We ran r²SCAN+rVV10 on ScLu3S2Br4 [P3m1] and found that its E_f is -2.0 eV atom⁻¹.
We ran DFT (PBEsol) on PdMg3Y2 [P4/mmm] and found that its E_f is -0.3 eV atom⁻¹.
When 2H-MoTe2 [P63/mmc] is calculated with optB86b-vdW, the E_f is -0.3 eV atom⁻¹. In experiments on MoTe2 (P21/m), the formation enthalpy is -84 kJ/mol (powder, 298.15 K, quoted from O'Hare and Hope).
We ran r²SCAN+rVV10 on LiSrGaN2 [P21/c] and found that its E_f is -0.8 eV atom⁻¹.
We ran r²SCAN+rVV10 on CaTaO4H [Cm] and found that its E_f is -2.8 eV atom⁻¹.
We ran r²SCAN+rVV10 on Cs6S3Br7 [P2] and found that its E_f is -1.5 eV atom⁻¹.
When Co2Cu3Li5O10 [R-3m] is calculated with r²SCAN+U, the E_f is -1.5 eV atom⁻¹.
We ran r2SCAN meta-GGA on Ba2Au3Ge5 [P4mm] and found that its E_f is -0.5 eV atom⁻¹.
When KGe3P3 [Pmc21] is calculated with r²SCAN+rVV10, the E_f is -0.2 eV atom⁻¹.
We ran DFT (PBEsol) on Pt3PbP [P4mm] and found that its E_f is -0.4 eV atom⁻¹.
When Sb2SeI [P-3m1] is calculated with rev-vdW-DF2, the E_f is -0.2 eV atom⁻¹.
When Mg3H4F2 [C2/m] is calculated with HSE06 hybrid DFT, the E_f is -1.3 eV atom⁻¹.